DFT results

tetragonal ZrRh2Ag (P4/mmm, No. 123)
functional: PBEsol
E_f: -0.52 eV/atom

cubic ScHfIrPd (F-43m, No. 216)
functional: MACE-MPA-0 (machine-learned potential)
remark: without LO-TO splitting
top zone-centre optical mode: 216 1/cm

rhombohedral GaAl6N3As4 (R3m, No. 160)
functional: HSE06
electronic density of states near the Fermi level (within about 0.4 eV): 0.052 states/eV per atom

YSc4GaN6 (P-3m1)
functional: r2SCAN
hole effective mass (harmonic mean over directions): 0.564 mₑ
G_VRH: 125.5 GPa
Hill Young's modulus E_H: 312.6 GPa
elastic stiffness coefficient c11: 390.5 GPa
elastic stiffness coefficient c12: 125.8 GPa

trigonal LaCu2P2 (P-3m1, No. 164)
functional: PBEsol
E_f: -0.73 eV/atom

monoclinic CdMn4Se4Te (Cm, No. 8)
functional: MACE-MPA-0 (machine-learned potential)
remark: not the ground state; without LO-TO splitting
top zone-centre optical mode: 199 1/cm

trigonal GeBi4Te7 (P-3m1, No. 164), -2% biaxial strain in the (0001) plane
functional: rVV10
remark: without LO-TO splitting
top zone-centre optical mode: 145 1/cm

cubic CdCoNiPb (F-43m, No. 216)
functional: LAK
atomic volume: 18.0 Å^3/atom

LiInSSe (I212121)
functional: r2SCAN
atomic volume: 24.5 Å^3/atom

orthorhombic AuInSb2 (Pmm2, No. 25)
functional: HSE06
remark: doubtful: it relaxed to a cell whose proportions differ from the given one's by over 8%; without LO-TO splitting
top zone-centre optical mode: 102 1/cm

cubic NaAg3ZrSe4 (P-43m, No. 215)
functional: M08-HX
computed lowest direct bandgap: 4.969 eV

rhombohedral In3Ga5Sb8 (R3m, No. 160)
functional: r2SCAN
E_f: -0.21 eV/atom

orthorhombic PbCd3Se3Te (Pmm2, No. 25)
functional: r2SCAN
lattice parameter a: 4.479 Å
b-axis lattice constant: 9.154 Å
cell length c: 6.440 Å
density: 5.716 g/cm3
mean nearest-neighbour distance: 2.716 Å
minimum first-shell distance around Se: 2.647 Å

trigonal MoRuIrO6 (P3m1, No. 156), -1% biaxial strain in the (0001) plane
functional: mBEEF
magnetic moment: 0.22 μ_B/atom

monoclinic Mg3Pt6Co2Ni (C2/m, No. 12)
functional: MACE-MPA-0 (machine-learned potential)
v_t (polycrystal): 2.345 km/s
Debye temperature from elastic constants: 319.8 K

B11 TiAg
functional: vdW-DF
electronic density of states near the Fermi level (within about 0.2 eV): 0.534 states/eV per atom

hexagonal Ge3C (P6_3mc, No. 186)
functional: HISS
minimum optical phonon frequency ω_min at the Γ point (imaginary modes negative): 61.85 1/cm

Ca2InO3Cl (P4/nmm)
functional: r2SCAN
minimum optical phonon frequency ω_min at the Γ point (imaginary modes negative): -153.6 1/cm
⟨ε_∞⟩: 3.586
long-wavelength index of refraction (isotropic average): 1.894

tetragonal LaCo2Al2B (P4/mmm, No. 123)
functional: PBEsol
electronic density of states near the Fermi level (within about 0.2 eV): 0.588 states/eV per atom
spin polarization near the Fermi level: 16.54 %
G_VRH: 78.66 GPa
Hill Young's modulus E_H: 194.8 GPa
elastic stiffness coefficient c11: 275.4 GPa
elastic stiffness coefficient c12: 51.11 GPa

HfNb2N (P4/nmm)
functional: PBEsol
bulk modulus B_0: 210 GPa

rhombohedral CdHg6S7 (R3m, No. 160)
functional: Stillinger-Weber (force field)
atomic volume: 25.1 Å^3/atom

monoclinic Hf2ZrTi3N6 (C2/m, No. 12), +1.6% uniaxial strain along [100]
functional: r2SCAN
longest Hf bond length in the first coordination shell: 2.233 Å
mean strain normal to the load axis: -0.393 %

hexagonal AlB2 (P6/mmm, No. 191), +2.4% uniaxial strain along [11-20]
functional: PBEsol
computed bandgap: 0.00 eV

trigonal GaAl2N3 (P3m1, No. 156)
functional: r2SCAN0
computed lowest direct bandgap: 5.408 eV
experiment: GaAl2N3 (alloy, P63mc): band gap = 4.87 eV (film, optical transmittance and reflectance)

trigonal SrMg7O8 (P3m1, No. 156)
functional: PBEsol
conduction-band effective mass: 0.34 mₑ

monoclinic I2Br (C2, No. 5)
functional: r2SCAN+D3(BJ)
atomic volume: 40.6 Å^3/atom

KCu3Se2 (P-3m1)
functional: PBEsol
conduction-band effective mass: 0.36 mₑ

CdIn2SiN4 (I-42m), at 15 GPa
functional: r2SCAN
minimum optical phonon frequency ω_min at the Γ point (imaginary modes negative): 119.1 1/cm

orthorhombic V4Pd (Fmmm, No. 69)
functional: rev-vdW-DF2
electronic density of states near the Fermi level (within about 0.2 eV): 1.214 states/eV per atom

monoclinic Cs4Pt2S2TeSe (Cm, No. 8)
functional: LDA
E_f: -0.98 eV/atom

monoclinic AuPS2 (Cm, No. 8), +0.8% uniaxial strain along [001]
functional: LDA
atomic volume: 19.8 Å^3/atom

cubic Ge5SiN8 (F-43m, No. 216)
functional: PBEsol
minimum optical phonon frequency ω_min at the Γ point (imaginary modes negative): 144.8 1/cm
⟨ε_∞⟩: 6.629
isotropic average of the lattice thermal conductivity tensor at 300 K: 44.97 W m⁻¹ K⁻¹
Tr(κ_L)/3 at 300 K with zero isotopic mass variance: 47.51 W m⁻¹ K⁻¹
long-wavelength index of refraction (isotropic average): 2.575
extraordinary minus ordinary refractive index: 0.000